First-principles data

formula & space group & system & functional & remark & result & observed \\
\hline
PdNiGe & P3m1 & - & PBE & - & lattice constant a 4.083 Å; lattice constant c 5.901 Å; density 9.267 g/cm³; mean distance to the nearest neighbour 2.436 Å & PdNiGe (PbFCl type, P4/nmm): density 9.74 g/cm³ (X-ray density, X-ray diffraction) \\
Ga2SeS & R3m & - & PBE+D3(BJ) & - & mean distance to the nearest neighbour 2.419 Å; lattice constant a 3.696 Å; mean distance from the Ga site to its 4 nearest neighbours 2.429 Å & - \\
HfZrGe2O8 & C222 & - & PBEsol & - & energy of formation -2.53 eV/atom & - \\
FeSbAs & Pmn21 & biaxial ε∥ = -1%, (001) plane & PET-OMAD-S (machine-learned potential) & - & lowest optical phonon at the zone centre (negative if imaginary) 95.87 cm⁻¹ & - \\
SnGe & P63mc & at 0.5 GPa & r2SCAN & - & density of states at the Fermi level 0.008 states/eV per atom & - \\
CeRu2Si2 & I4/mmm & biaxial ε∥ = -1.5%, (001) plane & r2SCAN & - & density of states within about 0.2 eV of the Fermi level 1.077 states/eV per atom; energy relative to the unstrained cell 8.900 meV/atom; mean in-plane stress, positive in tension -5.402 GPa & - \\
rock-salt LaN & Fm-3m & - & rSCAN & doubtful: the gap is so narrow that the bands may be crossed or inverted & calculated smallest direct gap 0.043 eV & - \\
HfZrTiN3 & P3m1 & biaxial ε∥ = +1.5%, (0001) plane & PET-OMat-S (machine-learned potential) & - & energy relative to the unstrained cell 6.440 meV/atom; mean in-plane stress, positive in tension 6.093 GPa & - \\
Mg2SSe & P3m1 & - & LAK & - & calculated smallest direct gap 3.861 eV & - \\
lithium chloride (LiCl) & I4/mmm & - & r²SCAN+D3(BJ) & doubtful & mean distance to the nearest neighbour 2.437 Å; mean distance from the Li site to its 2 nearest neighbours 2.449 Å & - \\
AlB7P8 & P-6m2 & - & PBE+D3(BJ) & - & lattice constant a 6.590 Å; lattice constant c 6.836 Å; density 2.263 g/cm³; mean distance to the nearest neighbour 1.882 Å; shortest distance from B to its first shell of neighbours 1.816 Å; longest distance from B to its first shell of neighbours 1.904 Å & - \\
wurtzite indium mononitride & P63mc & - & PET-OMAD-S (machine-learned potential) & without LO-TO splitting & top optical phonon 555 cm-1 & InN (F-43m): highest zone-centre phonon 457 cm⁻¹ (film, Raman scattering) \\
Ga4Br7 & R-3m & - & r2SCAN & - & energy of formation -0.86 eV/atom & - \\
Nb2TiRe & P2/m & - & PBEsol & - & lowest optical phonon at the zone centre (negative if imaginary) 147.3 cm⁻¹ & - \\
hexagonal diamond elemental silicon & - & biaxial ε∥ = -0.5%, (10-10) plane & PBEsol & - & calculated band gap 0.21 eV & unstrained Si (4-layer polytype, P63/mmc): band gap 1.2 eV (optical transmission) \\
HgZnSeTe & R3m & - & PBEsol+D3(BJ) & without LO-TO splitting & top optical phonon 218 cm-1 & - \\